DFT-PBEsol gives lanthanum rhodium iron arsenide (La2Rh4FeAs3) (space group P-4m2) a density of states within about 0.2 eV of the Fermi level of 0.576 states/eV per atom.

HSE06+D3 gives Al2C6Cl10N2S4 (space group P-1) (pressurized to 1 GPa) a calculated band gap of 1.51 eV.

GLLB-SC predicts that gallium sesquisulfide (space group Cm) (ε_[001] = +1.6%, uniaxial) has an electron effective mass of 0.38 electron masses.

DFT-r2SCAN gives intermetallic Mo3Rh4Ni (space group Cmm2) a formation energy of -0.05 eV per atom.

r2SCAN+rVV10 gives beta-lead monoxide (pressurized to 3 GPa) a longest distance from Pb to its first shell of neighbours of 2.456 Å and a change in volume of -7.862 %.

DFT-HSE06 gives F4GeMn (space group C2/c) an electron effective mass of 1.26 electron masses.

DFT-PBEsol predicts that Ta3Co7FeAl (space group P3m1) has a magnetic moment of 0.22 μB per atom.

PET-OMAD-S (machine-learned potential) predicts that zirconium orthogermanate (space group P4/nbm) (ε_biax = +1% in the (001) plane) has an energy relative to the unstrained cell of 2.632 meV/atom and a mean in-plane stress, positive in tension of 4.048 GPa.

DFT-HSE06 gives Al6AsP2Sb3 (space group P3m1) a calculated smallest direct gap of 0.888 eV and a hole mass (harmonic mean over directions) of 0.289 m_e.

PET-OMat-S (machine-learned potential) predicts that intermetallic Ce2MnIr2 (space group C2/m) has a formation energy of -0.54 eV per atom.

DFT-r2SCAN predicts that K2TlPO4 (space group Imm2) (-0.75% biaxial strain in the (001) plane) has an energy relative to the unstrained cell of 0.731 meV/atom and a mean in-plane stress, positive in tension of -0.633 GPa.

DFT-r2SCAN predicts that intermetallic SrIr2In9 (space group P6/mmm) (ε_biax = +1.2% in the (11-20) plane) has a strain normal to the (11-20) plane of -1.001 %.

r2SCAN-L gives CaB2O4 (space group Cccm) an onset of strong absorption (10 per μm) of 7.979 eV, a reflectance at 589 nm of 7.102 %, a refractive index at 589 nm of 1.727, an extinction coefficient at 589 nm of 0.000, a refractive index at 193 nm of 1.929 and an extinction coefficient at 193 nm of 0.056.

DFT-PBEsol predicts that silicon dioxide (space group Cc) has a volume of 15.5 Å³ per atom. Experiment gives SiO2 (Cc) a volume of 14.74 Å³/atom (diffraction).

PET-OMat-S (machine-learned potential) predicts that intermetallic Lu3RuGa2Zn3 (space group P-62m) has a bulk modulus of 81 GPa.

PET-OMat-S (machine-learned potential) gives C2Hf3N2Ta (space group R-3m) a bulk modulus of 262 GPa.